Task: estimate the DFT-HSE06 result for Br6 Li1 Ru1 Tl1 (space group P312, no. 149).
Answer: theoretical minimum direct energy gap 1.05 eV

Task: estimate the r²SCAN+rVV10 result for Cl6 Na1 Os1 (space group P42/m, no. 84).
Answer: theoretical minimum direct energy gap 1.28 eV and theoretical Eg^SOC 1.10 eV

Q: What does DFT-HSE06 give for Cm(IO3)3 (space group P21/c, no. 14)?
A: The theoretical minimum direct energy gap is 4.92 eV and the theoretical Eg^SOC is 4.08 eV.

Task: estimate the DFT-HSE06 result for C9H6N12S4Zn4 (space group R3m, no. 160).
Answer: theoretical minimum direct energy gap 4.87 eV and theoretical Eg^SOC 4.86 eV

Q: What does r²SCAN+U+rVV10 give for Cl6 Sc1 V1 (space group C2/c, no. 15)?
A: The theoretical minimum direct energy gap is 1.54 eV.

Q: What does DFT-HSE06 give for Ag1 La3 O6 (space group P2/m, no. 10)?
A: The theoretical minimum direct energy gap is 2.62 eV and the theoretical Eg^SOC is 2.47 eV.

Task: estimate the r²SCAN+U result for Cu1 F3 H1 (space group P21/c, no. 14).
Answer: theoretical minimum direct energy gap 3.26 eV

Q: What does DFT-HSE06 give for C4H5CdN2O4P (space group P21/c)?
A: The theoretical minimum direct energy gap is 4.02 eV and the theoretical Eg^SOC is 4.00 eV.

Task: estimate the DFT-HSE06 result for C18H12N2NiO4 (space group C2/m, no. 12).
Answer: theoretical minimum direct energy gap 3.35 eV

Task: estimate the DFT-HSE06 result for C7H5O2Cl (chlorobenzoic acid) (space group P21, no. 4).
Answer: theoretical minimum direct energy gap 3.46 eV and theoretical Eg^SOC 3.45 eV

Q: What does DFT-HSE06 give for Cl1 I5 Ru2 (space group Amm2, no. 38)?
A: The theoretical minimum direct energy gap is 0.80 eV, the theoretical Eg^SOC is 0.80 eV and the theoretical lowest direct energy gap with spin–orbit effects is 0.84 eV.

Task: estimate the DFT-HSE06 result for LiBO2 (space group I-42d).
Answer: theoretical minimum direct energy gap 9.29 eV and theoretical Eg^SOC 9.21 eV
Experimentally, LiBO2 (P21/c) has an optical gap of 7.56 eV (vacuum-UV transmission cutoff).

Q: What does DFT-HSE06 give for C8H18Cl2N6O4Pt (space group P-1)?
A: The theoretical minimum direct energy gap is 4.62 eV, the theoretical Eg^SOC is 4.44 eV and the theoretical lowest direct energy gap with spin–orbit effects is 4.51 eV.

Task: estimate the DFT-HSE06 result for Fe3(SO4)4·2H2O (space group P21/c, no. 14).
Answer: theoretical minimum direct energy gap 1.09 eV

Q: What does DFT-r2SCAN give for BaGeF6 (barium fluorogermanate) (space group R-3, no. 148)?
A: The theoretical minimum direct energy gap is 7.21 eV.

Task: estimate the DFT-HSE06 result for Ce2 N6 Nb1 Ta1 (space group P21/c, no. 14).
Answer: theoretical minimum direct energy gap 1.04 eV, theoretical Eg^SOC 1.02 eV and theoretical lowest direct energy gap with spin–orbit effects 1.02 eV

Q: What does DFT-HSE06 give for As2 Ba2 O8 Pd1 (space group C2/m, no. 12)?
A: The theoretical minimum direct energy gap is 3.67 eV and the theoretical Eg^SOC is 3.65 eV.

Q: What does DFT-HSE06 give for CsZnNpTe3 (space group Cmcm)?
A: The theoretical minimum direct energy gap is 1.57 eV.

Task: estimate the DFT-HSE06 result for As1 Bi2 N1 Sr6 (space group P21/c, no. 14).
Answer: theoretical minimum direct energy gap 1.00 eV, theoretical Eg^SOC 0.72 eV and theoretical lowest direct energy gap with spin–orbit effects 0.72 eV

Q: What does DFT-HSE06 give for Al1 Mg1 Nb1 Ru1 (space group F-43m, no. 216)?
A: The theoretical minimum direct energy gap is 1.65 eV and the theoretical Eg^SOC is 0.81 eV.

Task: estimate the DFT-r2SCAN result for TlBaScF6 (space group P312).
Answer: theoretical minimum direct energy gap 4.94 eV and theoretical Eg^SOC 4.63 eV

Task: estimate the DFT-HSE06 result for Rb5Cl2F3 (space group C2/m).
Answer: theoretical minimum direct energy gap 6.56 eV and theoretical Eg^SOC 6.55 eV

Task: estimate the DFT-HSE06 result for KZnRhF6 (space group Imma).
Answer: theoretical minimum direct energy gap 3.69 eV and theoretical Eg^SOC 3.64 eV

Q: What does r²SCAN+rVV10 give for C10H6CoN6NaO8 (space group P-1, no. 2)?
A: The theoretical minimum direct energy gap is 2.63 eV.